Calculated properties

Cs2LiGaCl6 [R-3m, #166] | DFT-PBE (remark: doubtful: it includes the strain energy of another functional's geometry) | E_form: -1.67 eV per atom
InGaN2 [P3m1] | DFT-PBE | V/N: 13.9 Å^3/atom
In3GaTe2Se2 [F222, #22], uniaxial strain ε = +2% along [001] | DFT-PBEsol | strain energy Es: 1.147 meV atom⁻¹ | uniaxial stress σ (positive in tension): 0.806 GPa
NbWS3Se [P3m1, #156], under biaxial strain of +2% in the (0001) plane | LDA (VWN) | density of states within about 0.2 eV of the Fermi energy: 0.468 states/eV per atom
PdHf2 [Fm-3m] | PET-MAD-S 1.6 (machine-learned potential) | lowest optical-branch frequency at the BZ center (negative for an imaginary mode): 149.9 cm⁻¹
Mg2GeSiO6 [R3], R3 order with 12% unlike pairs | PBE+D3 (remark: doubtful: it includes the strain energy of another functional's geometry) | E_form: -2.36 eV per atom
ThCr2Si2-type LaCo2P2 [I4/mmm] | DFT-PBE | calculated bandgap: 0.00 eV; vs measured: band gap = 0 eV (a metal, no gap)
CdPtH6 [R-3, #148] | HSE06@PBE | calculated Eg (direct): 3.289 eV
KFeSe2 [C2/c] | DFT (LDA) (remark: doubtful) | average electron effective mass: 2.06 mₑ
TcN [P6_3/mmc, #194] | DFT-PBEsol | density of states within about 0.2 eV of the Fermi energy: 0.590 states/eV per atom | average vF: 5.815 10⁵ m/s
Pt3Ga2Sn2 [Cm, #8] | r2SCAN+rVV10 | density of states within about 0.2 eV of the Fermi energy: 0.384 states/eV per atom
FeSe [P6_3/mmc, #194] | rev-vdW-DF2 | net magnetic moment μ: 0.98 μB per atom
Eu2BN2F [Pnma, #62] | PBE+U | E_form: -1.95 eV per atom
AuCd [P63/mmc], on the lattice of AuSn | DFT-r2SCAN | density of states within about 0.2 eV of the Fermi energy: 0.260 states/eV per atom | average vF: 11.44 10⁵ m/s
Y2PtPdBi2 [R3m, #160] | DFT-PBE | E_form: -0.98 eV per atom
SnSi5C6 [P3m1] | HSE06@PBE | calculated Eg (direct): 3.438 eV
GeSi2N4 [Pm, #6], at 10 gigapascals | GFN1-xTB (tight binding) | calculated Eg (direct): 4.108 eV
Mn3CoCu2Al6 [P4/mmm, #123], at 5 gigapascals | DFT-PBEsol | volumetric strain: -3.329 %
PbSiAs2 [R3m] | DFT-PBE (remark: doubtful: it includes the strain energy of another functional's geometry) | E_form: 0.09 eV per atom
Ba2SnZrO6 [P4/mmm, #123] | DFT-r2SCAN (remark: doubtful) | hole eff. mass (directional harmonic avg.): 1.408 mₑ
TaNbV [Imma], -2.25% biaxial strain in the (001) plane | DFT-PBE | longest V bond length in the first coordination shell: 2.617 Å | out-of-plane strain normal to (001): 2.531 %
Li3In [I4/mmm, #139], using the Li3Al cell parameters | DFT-PBEsol | avg. NN distance rNN: 2.837 Å | mean distance d_avg of the 12 nearest atoms from the In site: 2.865 Å
HfSiC2 [R3m, #160] | SevenNet-l3i5+D3(BJ) (machine-learned potential) (remark: without LO-TO splitting) | highest Γ-point phonon frequency: 863 cm⁻¹
BaSrTi2O6 [P4/mmm, #123], uniaxial strain ε = +2.4% along [100] | GW (G0W0 from PBE) | calculated Eg (direct): 3.168 eV; vs measured: BaSrTi2O6 (alloy, Pm-3m): smallest direct gap = 3.96 eV (film, optical transmittance)
Ga2In3P5 [Imm2, #44] | MACE-MPA-0 (machine-learned potential) | V/N: 24.3 Å^3/atom
Ba2LaTaO6 [Pmm2, #25], at 4 gigapascals | HSE06@PBE | calculated Eg (direct): 4.465 eV
Ga2AlSbAs2 [I-4m2, #119] | PBEsol+D3(BJ) | E_form: -0.21 eV per atom
V2W3N5 [P-6m2, #187], uniaxial strain ε = -1.2% along [0001] | PET-MAD-S 1.6 (machine-learned potential) | strain energy Es: 2.761 meV atom⁻¹ | uniaxial stress σ (positive in tension): -7.578 GPa
FeCoPtNi [Pmmm, #47], under biaxial strain of -0.8% in the (010) plane | DFT (LDA) | density of states within about 0.2 eV of the Fermi energy: 0.786 states/eV per atom | average vF: 3.535 10⁵ m/s | spin polarisation near the Fermi level: -32.84 % | largest atomic spin magnetic moment: 2.733 μ_B
VWN2 [Imm2, #44], uniaxial strain ε = -3% along [100] | DFT-PBE | V/N: 9.4 Å^3/atom
Pb2ZnSeTe2 [P3m1, #156] | DFT-HSE06 | calculated Eg (direct): 1.387 eV
HfMoSi [Pnma, #62], under biaxial strain of +4.5% in the (001) plane | SevenNet-l3i5 (machine-learned potential) | V/N: 17.4 Å^3/atom